Experiment gives Y2SrO4 (Pnma) a linear thermal expansion coefficient of 10.8 10⁻⁶/K (298 to 1273 K). With a learned potential, quasi-harmonic to first order, on a structure that the potential relaxed and DFT didn't, we obtain for orthorhombic Y2SrO4 [Pnma] an average linear thermal expansion coefficient at room temperature (machine-learning potential) of 8.9 ppm/K, a mean linear thermal expansion coefficient from 300 to 1000 K predicted by a machine-learning potential of 10.0 ppm/K, an average Grüneisen parameter at room temperature from a machine-learning potential of 1.38, a MLIP-predicted isochoric thermal pressure coefficient at room temperature of 3.26 MPa/K, an axial thermal expansivity along a at room temperature using a machine-learned force field of 13.5 ppm/K and a linear thermal expansion coefficient along the b axis at room temperature from a machine-learned potential of 8.2 ppm/K.

Calculations on orthorhombic SnIn2O5 [Pnma] with HSE06 yield a formation energy per atom of -1.57 eV atom⁻¹.

With r2SCAN, we obtain for cubic Al20V2U [Fd-3m] a crystal density of 3.94 g/cc, an E_compound − E_competing phases of -47 meV per atom, a cohesive energy per atom of 3.98 eV atom⁻¹ and a total DOS at the Fermi energy of 0.39 per eV per atom.

With r2SCAN, we obtain for monoclinic Nb2Se [C2/m] a shear modulus of elasticity of 59 GPa and a modulus of elasticity in tension of 155 GPa.

Calculations on monoclinic ordered CuAlTe0.5Se1.5 [C2] with DD-r2SCANH with spin-orbit coupling yield a calculated bandgap energy of 2.21 eV.

With r2SCANh, we obtain for triclinic In8Cu7TlS16 [P1] (treated as non-magnetic) a formation energy per atom of -0.64 eV atom⁻¹.

With the study of adsorption in HSE06+D4 (starting from r2SCAN's structures), we obtain for the orthorhombic Ta2SrO4 (010) surface [Pbcm] (remark: at this coverage) a HSE06+D4 adsorption energy of hydrogen of 0.12 eV.

Calculations on monoclinic IrGaO4 [P21/c] with r2SCAN yield a shear modulus of elasticity of 109 GPa and a modulus of elasticity in tension of 283 GPa.

Calculations on tetragonal In2HgGeN4 [I-42m] with r2SCAN yield a calculated bandgap energy of 0.00 eV.

Calculations on orthorhombic CdHgAsI [Pmma] with r2SCAN+rVV10 yield a crystal density of 6.48 g/cc, an E_compound − E_competing phases of 17 meV per atom and a cohesive energy per atom of 1.95 eV atom⁻¹.

With PBEsol, we obtain for the tetragonal Ir5TiSc2B2 (101) surface [P4/mbm] a specific surface energy of 2.74 J/m².

With r2SCAN+U, we obtain for triclinic Nb4Cu8BiY3Sr8O32 [P1] a calculated bandgap energy of 1.33 eV.

Calculations on monoclinic Ir3NiO6 [P2/m] with r2SCAN yield an elongation of the equilibrium crystal habit of 1.18, a flatness of the minimum-surface-energy crystal shape of 1.128, a weighted surface energy of the Wulff shape of 1.48 J/m² and an E_form (5 nm NP) of -0.661 eV atom⁻¹.

As measured, MoBaO4 (I41/a) has a bulk modulus of 56 GPa (scheelite, high-pressure synchrotron powder X-ray diffraction). Calculations on scheelite-type MoBaO4 [I41/a] with r2SCAN+U, Reuss's bound at 300 K yield a bulk modulus at room temperature (Reuss average, r2SCAN+U) of 59.5 GPa.

Calculations on tetragonal In3Pd12Ta [I4/mmm] with r2SCAN yield a shear modulus of elasticity of 58 GPa and a modulus of elasticity in tension of 156 GPa.

Calculations on the tetragonal Ga2Th3 (100) surface [P4/mbm] with r2SCAN yield a specific surface energy of 1.30 J/m².